Calculated properties

[DFT-PBEsol] 4H-SiC (P63mc, no. 186), (10-10) slab, 10.7 Å thick hydrogen-passivated film: calculated band gap = 2.45 eV [measured: bulk SiC (4H, P63mc): band gap 3.27 eV (298 K)]
[DFT-PBEsol] L12-ordered Au3Ag, (111) slab, slab thickness = 7.0 Å: calculated band gap = 0.00 eV
[DFT (LDA)] rock-salt MgO, (001) slab, slab thickness = 17.0 Å: calculated band gap = 3.71 eV [measured: bulk MgO (Fm-3m): band gap 7.7 eV (direct, optical)]
[DFT-r2SCAN] GaAlAs2 (P3m1), (11-20) surface, 8.0 Å film: calculated band gap = 1.81 eV
[WC] ScNbSi2 (Pmn21, no. 31): calculated band gap = 0.00 eV
[DFT-r2SCAN] PbSb2O6-type CaSb2O6, (11-20) slab, slab thickness = 8.0 Å: calculated band gap = 2.36 eV [measured: bulk CaSb2O6 (layered structure, P-31m): band gap 3.6 eV]
[DFT-r2SCAN] Mn3Ir (P63/mmc, no. 194), (0001) slab, slab thickness = 8.1 Å (remark: doubtful): calculated band gap = 0.00 eV [measured: bulk Mn3Ir (L12 (AuCu3 type), Pm-3m): band gap 0 eV (metallic, no gap)]
[PBE0@PBE] MgZnO2 (R-3m), (11-20) surface, 9.0 Å film: calculated band gap = 3.62 eV [measured: MgZnO2 (alloy, P63mc): band gap 4.5 eV (film)]
[DFT (LDA)] InSbTe3 (R3m, no. 160), two-dimensional (2D) nanosheet, N = 2 layers: calculated band gap = 0.00 eV
[HSE06@PBE] ordered Sn0.125Ge0.125Si0.75O2 (C2, no. 5): calculated band gap = 5.88 eV
[r2SCAN+rVV10] wurtzite GaN: calculated band gap = 2.30 eV [measured: band gap 3.5 eV (hexagonal, 0 K)]
[DFT-PBEsol] SrIn2P2 (P63/mmc, no. 194), (11-20) slab, slab thickness = 8.2 Å: calculated band gap = 0.36 eV
[PBE0@PBE] alpha-PbO2-type GeO2 (Pbcn, no. 60), (010) slab, slab thickness = 5.4 Å: calculated band gap = 3.93 eV [measured: bulk GeO2 (rutile, P42/mnm): band gap 4.68 eV]
[HSE03] zinc-blende SiGe (F-43m): calculated band gap = 0.97 eV [measured: Si0.5Ge0.5 (alloy, amorphous): optical gap 1.45 eV (film, hydrogenated a-Si,Ge:H, about 50 at.% Ge, glow discharge, Tauc plot)]
[HSE03] NaAs (P212121, no. 19): calculated band gap = 1.01 eV
[DFT-PBEsol] R-Nb2O5, (100) slab, slab thickness = 6.5 Å: calculated band gap = 2.08 eV [measured: bulk Nb2O5 (phase not stated): band gap 3.49 eV (approximate)]